Calculated properties

When a sheet of MnCrS2Br2 is calculated with GGA-PBEsol, the density of electronic states g(E) within roughly 0.2 eV on either side of the Fermi level is 0.429 states/eV per atom and the maximum spin magnetic moment on a single atom is 3.417 Bohr magnetons.

When the lanthanum iron oxide LaFeO₃ [R3̄c] (FM state) is calculated with LDA (remark: doubtful: it includes the strain energy of another functional's geometry), the E_f is -2.73 eV atom⁻¹. Measurements on LaFeO3 (Pnma) find a formation enthalpy of -1374 kJ/mol (298 K).